DFT results

(001) Ta$_4$InTe$_4$Se$_4$ surface (F$\bar{4}$3m), 16.8-Å-thick slab by DFT (PBE) => mean distance to the nearest neighbour 2.630 Å, distance between the film's outermost nuclei 14.65 Å, shortest distance between two atoms 2.476 Å
Ti$_3$GaAl$_2$ (P2/m) by DFT (PBE) => volume 16.0 Å³/atom
W$_2$Mo$_5$ (C2/m) by DFT (PBE) => calculated band gap 0.00 eV
ferroelectric sodium nitrite by DFT (PBEsol) => volume 13.3 Å³/atom; vs experiment: volume 13.92 Å³/atom (diffraction)
(010) Ag$_2$CuSb surface (Pmn2$_1$), 10.3-Å-thick slab by PBE+D4 => work function 4.45 eV
(10$\bar{1}$0) NiAu surface (R$\bar{3}$m), 6.5-Å-thick slab by DFT (PBE) => work function 5.17 eV
CdI2-type tin diselenide, atomically thin sheet, 1-layer by HSE03 => ionization energy 6.39 eV
MoAsP (Cm) by PET-MAD-S 1.6 (machine-learned potential) => volume 16.0 Å³/atom
ScGeBiTe$_4$ (R3m), atomically thin sheet, 2 layers thick by rev-vdW-DF2 => mean distance to the nearest neighbour 2.965 Å, height between the outermost atoms 24.57 Å, mean spacing of the layers 13.85 Å
ThTe$_2$I$_2$ (C2/m) by hybrid DFT (HSE06) => calculated smallest direct gap 1.538 eV
Ni2Ge (Pnma), (001) surface, 3.6 Å film by DFT (PBE) => mean distance to the nearest neighbour 2.390 Å, distance between the film's outermost nuclei 2.337 Å, shortest distance between two atoms 2.299 Å
VCoSi (Pnma) by MACE-MPA-0 (machine-learned potential) => volume 12.1 Å³/atom; vs experiment: volume 12.23 Å³/atom (293 K, diffraction)
ZnGeBr$_6$ (R3), atomically thin sheet, 1-layer by PBE+D3(BJ) => electron affinity 5.44 eV
indium monotelluride (R3m), atomically thin sheet, 1-layer by PBE+D3(BJ) => formation energy -0.19 eV/atom
orthorhombic perovskite potassium niobate, neutral $\mathrm{V_{O}}$ (6-fold site), 30 atoms per supercell by DFT (LDA) => net spin moment of the cell 0.001 μB, largest spin moment on one atom 0.000 μB
(010) YSc$_5$N$_6$ surface (Cmmm), 20.4-Å-thick slab by DFT (PBEsol) => surface energy 1.48 J/m2